Relaxed structures from a DFT study of interstitial Ti in GeSe2 (I-42d)

They can include metastable forms and reference structures, such as a clean host or a free molecule. Learned potentials proposed many of the starting structures, and made any amorphous part.

A periodic cell (Ge16Se32Ti, charge -3, atomic moments summing to 0.8 μB), relaxed in r2SCAN+rVV10:
49
Lattice="-11.5864 0 0 0 -11.5864 0 -5.7932 -5.7932 9.6418" pbc="T T T"
Ge -5.863 -11.556 0.03
Ge -11.634 -11.552 0.385
Se -10.199 -4.343 0.801
Se -1.631 -7.398 0.864
Se -7.028 -7.342 1.043
Se -4.325 -10.206 1.206
Se -7.296 -1.459 1.175
Se -4.287 -4.329 1.311
Se -1.431 -1.607 1.486
Se -10.4 -9.99 1.655
Ge -5.713 -8.732 2.417
Ge -11.551 -3.292 2.418
Ge -5.778 -2.792 2.456
Ge -11.984 -8.388 2.738
Se -9.388 -6.703 3.06
Se -7.254 -4.471 3.323
Se -13.476 -10.188 3.505
Se -12.695 -5.079 3.541
Se -10.208 -13.384 3.729
Se -7.22 -10.07 3.661
Se -4.436 -7.231 3.742
Se -4.65 -12.847 3.794
Ge -2.805 -2.804 4.438
Ge -8.506 -8.262 4.597
Ti -11.221 -6.662 4.678
Ge -8.636 -3.215 4.779
Ge -3.102 -8.809 4.913
Se -10.455 -8.969 5.603
Se -4.332 -4.242 5.912
Se -13.096 -12.938 5.969
Se -10.102 -4.671 6.144
Se -7.301 -13.613 6.234
Se -7.038 -7.176 6.174
Se -4.451 -10.094 6.34
Se -13.251 -7.414 6.301
Ge -8.852 -11.661 6.602
Ge -14.468 -11.633 7.3
Ge -14.646 -5.617 7.252
Ge -8.586 -5.994 7.465
Se -7.327 -10.341 8.08
Se -10.084 -13.017 8.289
Se -13.008 -15.883 8.359
Se -15.942 -13.113 8.427
Se -12.998 -10.178 8.54
Se -7.333 -16.021 8.726
Se -10.168 -7.321 8.66
Se -15.925 -7.054 8.67
Ge -5.974 -11.679 9.443
Ge -11.392 -11.599 9.569
